First-principles data

tetragonal ZnCuAgGeTe4 [#82]; hybrid DFT (HSE06); cell volume per atom: 29.1 A^3/atom
rhombohedral Sc15Bi16AsO48 [#146]; r2SCANh; cell volume per atom: 13.9 A^3/atom
triclinic SnTi15Cu8O40 [#1]; hybrid DFT (HSE06); cell volume per atom: 10.6 A^3/atom
rhombohedral TiHfN2 [#166]; DFT (PBEsol); cell volume per atom: 10.4 A^3/atom
tetragonal Cd2OSe [#122]; DFT (r2SCAN); cell volume per atom: 21.6 A^3/atom
orthorhombic Co2CaAsN [#63]; r2SCAN+rVV10; cell volume per atom: 13.4 A^3/atom
SnVO4 [I41md]; r2SCAN+U; cell volume per atom: 11.0 A^3/atom
triclinic Ti7SnC16O48 [#2]; r2SCANh; cell volume per atom: 11.5 A^3/atom
Li3CaAg2 [C2/m]; DFT (r2SCAN); cell volume per atom: 20.2 A^3/atom
PuAu3 [Cmcm]; DFT (r2SCAN); cell volume per atom: 21.2 A^3/atom
triclinic Mo3CoK4O12 [#2]; r2SCAN+U; cell volume per atom: 17.5 A^3/atom
orthorhombic SnZr2Er [#63]; DFT (r2SCAN); cell volume per atom: 25.3 A^3/atom
tetragonal Ti3HfSb2 [#107]; DFT (r2SCAN); cell volume per atom: 19.6 A^3/atom
NaGeNbO5 [P21/c]; r2SCAN+rVV10; cell volume per atom: 12.7 A^3/atom; vs measured: volume 12.87 Å³/atom (diffraction)
orthorhombic CuIrHf [#63]; DFT (r2SCAN); cell volume per atom: 16.0 A^3/atom
orthorhombic SnZn3Cs2P4 [#72]; DFT (r2SCAN); cell volume per atom: 25.6 A^3/atom